Benchmark for L21 YbAu2In

Volume: calculated: DFT (r2SCAN) 20.93 Å³/atom; SevenNet-l3i5 (machine-learned potential) 21.55 Å³/atom; CHGNet 0.3.0 (machine-learned potential) 21.45 Å³/atom; DFT (PBEsol) 19.91 Å³/atom; r2SCAN+rVV10 20.49 Å³/atom; DFT (PBE) 21.69 Å³/atom | measured: 20.18 Å³/atom (diffraction)
Lattice constant a: calculated: DFT (PBEsol) 6.829 Å | measured: 6.86 Å (Heusler type, 298 K, cubic cell doubled relative to CsCl cell)